Within B3LYP, CdHgPBr (Pmm2) is found to have a calculated E_g^dir of 2.162 eV. clinopyroxene CaCoSi2O6 (under uniaxial strain of +2% in the [010] direction, other dimensions fixed) was studied in GGA-PBEsol, where its average nearest-neighbour interatomic distance equals 1.739 Å, its shortest Ca–X distance (X in the first shell) equals 2.322 Å and its distance from Ca to its farthest first-shell neighbor equals 2.701 Å. Within PBE+U, Na6MnO5 (I4mm) is found to have a volume per atom of 12.7 Å3/atom. Within GGA-PBE, a 2D sheet of tin diselenide is found to have an IP of 6.05 eV. PtNiSi (P63/mmc) was studied in GGA-PBE (remark: doubtful: it includes the strain energy of another functional's geometry), where its E_f equals -0.45 eV atom⁻¹. In the lab, SrCoO3 (Pm-3m) shows a volume of 11.23 Å³/atom (diffraction). cubic perovskite SrCoO3 (Pm-3m) was studied in SevenNet-l3i5 (machine-learned potential), where its volume per atom equals 11.6 Å3/atom. NbPb2 (P6222) was studied in GGA-PBE, where its unit cell dimension a equals 5.660 Å, its lattice parameter c equals 7.688 Å, its crystal density equals 11.85 g/cm³ and its average nearest-neighbour interatomic distance equals 3.027 Å. Within PET-OMat-S (machine-learned potential), Sr2MnFeO6 (P4/mmm) is found to have a volume per atom of 11.8 Å3/atom.